First-principles data

Calculations on the (001) surface of SrLaAgSe3 [P21/m] (9.7 Å film) with HSE06 yield a calculated band gap of 2.10 eV. Calculations on the (100) face of orthorhombic germanium(IV) oxide [Pnma] (4.8 Å film) with r²SCAN yield a calculated band gap of 3.18 eV. Experiment gives bulk GeO2 (rutile, P42/mnm) a band gap of 4.68 eV (10 K, optical absorption). Calculations on the (110) face of tetragonal MnAuAg [I4mm] (7.1 Å film) with HSE06 yield a calculated band gap of 0.00 eV. With HISS, we obtain for the (001) face of tetragonal Tl2ZnF4 [I4/mmm] (6.9 Å film) a calculated band gap of 5.57 eV. Calculations on ScSbSe2S [Pm] with BEEF-vdW yield a calculated band gap of 0.89 eV. Calculations on tetragonal CaCu2O2 [I4_1/amd] with HSE06 yield a calculated band gap of 2.85 eV. Calculations on the (110) face of cubic MgCuP [F-43m] (6.1 Å film) with N12-SX yield a calculated band gap of 0.84 eV. With HISS, we obtain for the (001) face of orthorhombic Pd6Au5Al [Immm] (18.7 Å film) a calculated band gap of 0.00 eV. With HSE12, we obtain for a thin (100)-oriented layer of Ni2AgSn (about 9 Å thick ({0001} on the underlying hexagonal axes), with Ge for the outermost Sn) a calculated band gap of 0.00 eV. With HSE06, we obtain for a (110) film of Ca5Zn4Ge (about 10 Å thick (on the ordered crystal's own axes)) a calculated band gap of 0.00 eV. With HSE06, we obtain for the (110) surface of RhNiZn2 [Fm-3m] (4.1 Å film) a calculated band gap of 0.00 eV. Calculations on tetragonal RuIrCu [P4/nmm] with HISS yield a calculated band gap of 0.00 eV.